First-principles data

AlAgRu₄Mo₂ (R-3m), uniaxial strain ∥ [0001]: -3.6% / DFT-PBEsol / lowest optical-branch frequency at the BZ center (negative for an imaginary mode) 112.4 cm-1
Hg₄SeTe₃ (I-42m), at the lattice parameters of Cd₄SeTe₃ / DFT-r2SCAN (remark: without LO-TO splitting) / highest optical phonon frequency at Γ 156 cm-1
HgCd₄STe₄ (R3m) / PBEsol+D3 / V/N 31.8 Å^3/atom
MgMoO4 (Cmcm) / DFT-r2SCAN / formation energy -2.48 eV/atom [measured: MgMoO4 (C2/m): formation enthalpy -341.2 kcal/mol, or -2.466 eV/atom (298 K, EMF)]
AlScN₂ (R3m), (0001) in-plane biaxial strain of +3% / DFT-r2SCAN / V/N 13.0 Å^3/atom
ZnSiN2 (R-3m), +0.5% uniaxial strain along [11-20] / rMS-RPBEl / strain energy 0.283 meV atom⁻¹ / stress along the uniaxial loading direction (positive for tension) 1.996 GPa
TiHfSb (P4/nmm) / DFT-PBEsol / formation energy -0.57 eV/atom
potassium auride (KAu) (P-6m2) / DFT-HSE06 / density 4.929 g cm⁻³ / mean NN distance 3.421 Å / cell parameter a 4.666 Å / lattice parameter c 4.217 Å / ⟨dNN⟩ (K site, 6-fold coordination) 3.421 Å
Au₂CaBaSb₂ (P-3m1) / DFT-PBEsol / V/N 27.0 Å^3/atom
Al₈LaMg₃ (P3m1) / DFT-r2SCAN / V/N 19.5 Å^3/atom
Ag₂SrO₂ (P-3m1) / DFT-PBEsol / formation energy -1.04 eV/atom
Ga₄Ti₂Lu (I4/mmm), uniaxially strained by +3.6% along [001], zero transverse strain / DFT-HSE06 / computed band gap Eg 0.00 eV
Ag₅Pt (Cmmm) / DFT-r2SCAN / formation energy -0.02 eV/atom
vanadium disulfide (VS₂) (P4₂/mnm) / BEEF-vdW / V/N 17.7 Å^3/atom
TaHf (Fd-3m), at the lattice parameters of HfW / DFT-PBEsol / lowest optical-branch frequency at the BZ center (negative for an imaginary mode) 77.08 cm-1
BaAs₂Bi (C2/m) / CAM-B3LYP / computed band gap Eg 3.01 eV
Bi₄PtPd₃Sc₄ (P-43m) / DFT-PBEsol / lowest optical-branch frequency at the BZ center (negative for an imaginary mode) 71.01 cm-1
SnK₂Se₃ (P-1) / DFT-HSE06 / computed band gap Eg 2.66 eV
LiK₂P (R3m) / DFT-HSE06 (remark: doubtful: it relaxed to a cell whose proportions differ from the given one's by over 8%) / computed band gap Eg 0.64 eV
SnGe₂Si₂ (R3m) / DFT-r2SCAN / lowest optical-branch frequency at the BZ center (negative for an imaginary mode) 46.44 cm-1
CdCa₂Te₃ (P-3m1) / r2SCAN+D4 / CBM effective mass 0.38 mₑ
WMo2 (P-1), -3% biaxial strain in the (010) plane / EAM (force field) / V/N 15.3 Å^3/atom
HfLiNO (Pmmn) / DFT-r2SCAN (remark: doubtful: two programs disagree under PBEsol; without LO-TO splitting) / highest optical phonon frequency at Γ 633 cm-1
silver aluminum selenide (AgAlSe₂) (P-4m2) / DFT-r2SCAN / cell parameter a 3.938 Å / lattice parameter c 6.329 Å / density 4.952 g cm⁻³ / mean NN distance 2.471 Å / minimum nearest-neighbour distance for Ag 2.649 Å [measured: AgAlSe2 (chalcopyrite, I-42d): density 5.07 g/cm³ (X-ray)]
Sr2AgMg (Amm2) / HSEsol / D(E) averaged from about 0.2 eV below to about 0.2 eV above EF 0.651 states/eV per atom / avg. Fermi velocity vF 4.896 10⁵ m/s
Ni₂AuSi (I4/mcm) / optB86b-vdW / D(E) averaged from about 0.4 eV below to about 0.4 eV above EF 0.539 states/eV per atom
K2HfCl2I4 (C2/m), +2.4% uniaxial strain along [001], other dimensions held / DFT-HSE06 / computed direct band gap 3.066 eV
Sn₂AgCuSc₂S₆ (Cm), uniaxial strain ∥ [100]: +1% / DFT-HSE06 / computed band gap Eg 1.51 eV
AlNaS₂ (P-3m1) / PET-OMat-S (machine-learned potential) / incompressibility 58 GPa
Cu2ZnSnS4 (I-42m), +3% uniaxial strain along [100] / DFT-r2SCAN (remark: without LO-TO splitting) / highest optical phonon frequency at Γ 344 cm-1 [measured: unstrained Cu2ZnSnS4 (I-4): highest zone-centre phonon 352 cm⁻¹ (single crystal, polarised Raman scattering)]
GaFe₃Si₂ (P6/mmm) / MACE-MPA-0 (machine-learned potential) / elastic stiffness c44 77.89 GPa / highest zone-center phonon frequency of the computed cell 341.0 cm-1 / Poisson's ratio (Voigt–Reuss–Hill average) 0.260 / aggregate compressional wave velocity VP 6.349 km/s / polycrystalline transverse sound velocity 3.618 km/s / θD^el 501.3 K
Ba2HoSbO6 (Fm-3m), -4.5% biaxial strain in the (001) plane / PET-OMat-S (machine-learned potential) (remark: not the ground state) / V/N 14.4 Å^3/atom